r2SCAN+rVV10 predicts that V2O5 (P4/n) has a volume of 12 Å³/atom. In experiments on V2O5 (Pmmn), the volume is 12.80 Å³/atom (292 K, diffraction). r2SCAN+rVV10 gives Ba2ReO5CN (Pm, no. 6) a volume of 17 Å³/atom. r²SCAN predicts that Zn4TmLi2 (P6_3/mmc, no. 194) has a volume of 17 Å³/atom. r2SCAN+rVV10 predicts that AuBSe2 (Ibam, no. 72) has a volume of 20 Å³/atom. r2SCAN+rVV10 gives ZnBa2F6 (I4/mmm, no. 139) a volume of 15 Å³/atom. r²SCAN predicts that Pb2OClF (Cmme, no. 67) has a volume of 21 Å³/atom. Experiment gives it a volume of 20.61 Å³/atom (diffraction). r²SCAN gives ScO(OH)·H2O (P2_1, no. 4) a volume of 9 Å³/atom. r²SCAN gives AlPt2Li (I4/mmm, no. 139) a volume of 13 Å³/atom. r2SCAN+rVV10 gives NaGeI3 (P1) a volume of 36 Å³/atom. r²SCAN gives Sr2(C2HO4)2(C2O4)·2H2O (P21/c) a volume of 11 Å³/atom. In experiments on it, the volume is 10.95 Å³/atom (diffraction). HSE06+D3 predicts that Mn3SeS2 (I4/mmm) has a volume of 18 Å³/atom. r²SCAN gives LiYRh4 (F-43m) a volume of 16 Å³/atom. r²SCAN predicts that YSrB4 (P6/mmm, no. 191) has a volume of 13 Å³/atom. r²SCAN gives HfGe (Cmcm, no. 63) a volume of 18 Å³/atom. r2SCAN+rVV10 gives Nb2Cd2Mg2O9 (P-3c1, no. 165) a volume of 12 Å³/atom. r2SCAN+rVV10 gives RhSrSi (P4/nmm, no. 129) a volume of 24 Å³/atom. PBEsol predicts that NaSnCl3 (R3c) has a volume of 28 Å³/atom. r2SCAN+D4 predicts that Ti2Te3 (R3m, no. 160) has a volume of 26 Å³/atom. r²SCAN predicts that SnCl2·H2O (Pnma, no. 62) has a volume of 18 Å³/atom. r2SCAN+rVV10 gives Li2MgSn (F-43m) a volume of 19 Å³/atom. r²SCAN gives C9H (C2/m, no. 12) a volume of 8 Å³/atom. r²SCAN gives Na2CrO4 (R-3) a volume of 15 Å³/atom. In the lab, Na2CrO4 (Cmcm) shows a volume of 13.84 Å³/atom (diffraction). r²SCAN gives NbC (R-3m, no. 166) a volume of 12 Å³/atom. When NbC (Fm-3m) is measured, the volume is 11.16 Å³/atom (diffraction). r²SCAN predicts that Zn17Tm2 (R-3m, no. 166) has a volume of 15 Å³/atom. Experimentally, Zn17Tm2 (R-3m) has a volume of 15.91 Å³/atom (diffraction).